Computed values

InGaAl4N3P3 [Cm], -1.5% uniaxial strain along [100] by r²SCAN+D4 -> volume 15.5 Å³ per atom
MgPbHg2S4 [I-42m] by PBEsol -> volume 26.6 Å³ per atom
Ba2CaZn3O3S3 [R3], under biaxial strain of -3% in the (0001) plane by PBEsol -> volume 18.7 Å³ per atom
Ca2LaSe3 [Immm] by LDA -> volume 25.4 Å³ per atom
TaVMoRu [P4mm], under biaxial strain of +0.5% in the (100) plane by r²SCAN-L -> volume 15.3 Å³ per atom
Au2CdSiSe2Te2 [Fmm2] by r2SCAN -> volume 28.1 Å³ per atom
Nb3CoMo4 [P4/mmm] by r2SCAN -> volume 16.0 Å³ per atom
Mg2ZnTe3 [P63/mcm] by PBEsol -> volume 27.1 Å³ per atom
ScAgW2O8 [I-4m2], under 7.5 GPa by CHGNet 0.3.0 (machine-learned potential) -> volume 13.4 Å³ per atom
Ti2TaSn [Fm-3m] by MACE-MPA-0 (machine-learned potential) -> volume 17.1 Å³ per atom
PtTe [R3m] by optB88-vdW -> volume 23.9 Å³ per atom [expt.: PtTe (P63/mmc): volume 19.93 Å³/atom (diffraction)]
yttrium oxybromide [R-3m] by LDA -> volume 19.5 Å³ per atom